DFT results

Crystal & Symmetry & Case & Theory & Result \\
\hline
hexagonal Bi2Ge3O9 & No. 176 & F replacing O & the study of a defect in HSE06 (with r²SCAN's lattice and size correction) & HSE06 defect acceptor level above the VBM 3.10 eV; deepest defect level from the nearest band edge (HSE06) 1.54 eV; HSE06 dopant donor ionization energy E_C − E_D 1.54 eV \\
rhombohedral CaO12P3ScTi (11-20) & No. 161 & - & r²SCAN+U & surface energy 1.26 J/m^2 \\
orthorhombic BaO14Sr4U3 & No. 64 & - & HSE06 & heat of formation -3.33 eV per atom \\
hexagonal MoN2Sc & No. 194 & - & r2SCAN & volume per atom 10.4 Å³/atom \\
cubic Mo7SiW24 & No. 225 & - & r2SCAN & net magnetization 0.00 μB per atom \\
monoclinic FORb3 & No. 15 & - & HSE06 & theoretical E_gap 1.53 eV \\
rhombohedral CdGa4SSb4 & No. 160 & - & r²SCAN+rVV10 & net magnetization 0.00 μB per atom \\
monoclinic O48Pb7SnTi16 & No. 12 & - & B3LYP & theoretical E_gap 2.53 eV \\
cubic La4OZn2 (210) & No. 227 & - & r²SCAN+rVV10 & surface energy 1.11 J/m^2 \\
monoclinic Al2Lu4O9 & No. 14 & - & an estimate of Ce³⁺'s light (r²SCAN+U ΔSCF and a learned potential's force constants, scaled to measurement) & estimated E_em (Ce³⁺, 5d→4f) 2.91 eV \\
trigonal N2SrZn2 & No. 164 & - & a search for surface states (r²SCAN) & theoretical energy depth to which empty surface states extend into the bandgap 0.03 eV; theoretical energy by which filled surface states extend into the bandgap 0.01 eV; theoretical energy range of the band gap covered by surface states 0.04 eV \\
hexagonal AgDyMg & No. 189 & - & r2SCAN & heat of formation -0.29 eV per atom \\